Calculated properties

| crystal | symmetry | system | theory | remark | result | experiment |
|---|---|---|---|---|---|---|
| monoclinic CsSnCl3 | P21/c | (001) surface, 15.3 Å film | r2SCAN | - | ionization potential 6.0 eV | CsSnCl3 (Pm-3m): ionisation energy 6.44 eV (film, UPS aligned with DFT DOS) |
| Sn2PtSe6 | R-3 | sheet, 1 layer | r2SCAN+rVV10 | - | energy of cleavage 0.3 J/m2 | - |
| SrAu₆Si(101̄0) slab | R3̄m, no. 166 | 9.7 Å thick layer | PBEsol | - | work function 4.3 eV | - |
| Mg₂NbN₃ | C2/c, no. 15 | - | r2SCAN | - | conduction-band effective mass 0.64 m_e | - |
| Mo₄S₆TeSe | P1, no. 1 | - | BEEF-vdW | - | direction-averaged hole mass m_h (harmonic mean) 0.985 m_e | - |
| BaCa₃Pd | - | (101̄0) slab, around 14 Å in thickness, indices relative to the ordered structure's axes, outermost Ba exchanged for Sr | PBEsol | - | work function 2.7 eV | - |
| orthorhombic MgSiN₂ | - | Sr replacing Mg (Sr_Mg), 1 out of 8 | HSE06 | - | computed largest gap near E_F 4.995 eV; computed HOMO-LUMO energy gap ΔE_HL 4.995 eV | undoped MgSiN2 (Pna21): band gap 5.6 eV (X-ray emission and absorption) |
| CuO | P4₂/mmc, no. 131 | neutral vacancy on the Cu sublattice (V_Cu), biaxial ε_∥ = +1.5% on (001), 32 atoms/cell | PBEsol | - | density of states within about 0.4 eV of the Fermi energy 0.526 states/eV per atom | - |
| NiCu(100) slab | Pnma, no. 62 | 7.0 Å thick layer | HSE06 | - | magnetic moment per atom 0.4 μB per atom | - |
| Pb₂STe(112̄0) slab | R3m, no. 160 | 6.4 Å thick layer | MS0 | - | ionization potential 4.8 eV | - |
| tetragonal CsAgCl₂(100) slab | - | 7.4 Å thick layer | HSE06 | - | ionization potential 6.2 eV | - |
| YNi₂Sb₂(100) slab | P4/nmm, no. 129 | 8.7 Å thick layer | LDA | doubtful: it includes the strain energy of another functional's geometry | surface energy per unit area 1.0 J/m2 | - |
| Cr₄AuGeC₂ | P6̄m2, no. 187 | - | vdW-DF2 | - | density of states within about 0.2 eV of the Fermi energy 0.948 states/eV per atom | - |
| Cd₄HgS₄Te | Imm2, no. 44 | - | LDA | doubtful: it includes the strain energy of another functional's geometry | E_f -0.5 eV/atom | - |
| MgCuZn2Se4 | I-42m | (100) surface, 8.4 Å film | HSE06 | - | density of states within about 0.2 eV of the Fermi energy 0.170 states/eV per atom | - |
| Mn₂Co₄PdPtNi₈ | I4̄2m, no. 121 | - | r2SCAN | - | magnetic moment per atom 1.3 μB per atom | - |
| HMnNiO3 | Cmc21 | Ag substituting for Mn, 1 in 4 | r2SCAN | - | ΔE_sub 5.2 eV | - |
| In2Ga5As2Sb5 | Imm2 | - | WC | - | computed HOMO-LUMO energy gap ΔE_HL 0.000 eV | - |
| Sc₂Zr₂N₃(001) slab | C2/m, no. 12 | 10.9 Å thick layer | HISS+SOC | - | density of states within about 0.2 eV of the Fermi energy 0.356 states/eV per atom | - |
| LaSnSe(100) slab | P4/nmm, no. 129 | 8.4 Å thick layer | r2SCAN+SOC | - | work function 4.1 eV | - |
| AgCu₂I₄ | I4̄, no. 82 | Te replacing I (Te_I), 1 out of 20 | GFN1-xTB (tight binding) | - | density of states within about 0.4 eV of the Fermi energy 1.284 states/eV per atom | - |
| ScAu | Pm-3m | (110) surface, 9.5 Å film | PBEsol | - | surface energy per unit area 1.3 J/m2 | - |
| Rb₂NaAs | P6₃/mmc, no. 194 | - | HSEsol | - | computed E_g 0.6 eV | - |
| TaZn₂ | P6₃/mmc, no. 194 | In replacing Zn (In_Zn) (6-fold site), 1 out of 24 | r2SCAN+SOC | doubtful: it includes the strain energy of another functional's geometry | ΔE_sub 0.5 eV | - |
| SrTiP2O8 | C2/c | As substituting for P, 1 in 8 | revPBE0 | doubtful: the cell isn't fully relaxed | computed largest gap near E_F 5.327 eV; computed HOMO-LUMO energy gap ΔE_HL 5.327 eV | undoped SrTiP2O8 (phase not stated): optical gap 3.6 eV (UV absorption edge, UV-Vis absorption) |
| EuPd₃ | - | (111) slab, ≈7 Å thick, Eu → La substitution at the outermost Eu sites | PBEsol | - | density of states within about 0.2 eV of the Fermi energy 1.176 states/eV per atom; spin polarization near E_F 62.57 %; highest spin moment of any atom 6.429 μ_B | - |
| Zr₃AlC₂ MAX phase | - | Y replacing Zr (Y_Zr) (6-fold site), 1 out of 18 | HSE06 | - | ΔE_sub 1.7 eV | - |
| Mg₅Pd₄Sn | P4/mmm, no. 123 | In replacing Mg (In_Mg) (site 3 of 3), 1 out of 20 | r2SCAN+D3(BJ) | - | density of states within about 0.4 eV of the Fermi energy 0.305 states/eV per atom | - |
| Hf₄NiSn | P4/mcc, no. 124 | - | r2SCAN | - | atomic volume 20 Å^3/atom | - |
| VIr₇ | Fm3̄m, no. 225 | neutral vacancy on the Ir sublattice (v_Ir) (next to 12 Ir), supercell of 32 atoms | PBEsol | - | density of states within about 0.4 eV of the Fermi energy 0.806 states/eV per atom | - |
| NbW₂Mo(110) slab | F4̄3m, no. 216 | 11.2 Å thick layer | HSE12 | doubtful: it includes the strain energy of another functional's geometry | surface energy per unit area 3.5 J/m2 | - |
| RuO₂ | C2/m, no. 12 | - | TASK | - | density of states within about 0.2 eV of the Fermi energy 0.482 states/eV per atom | - |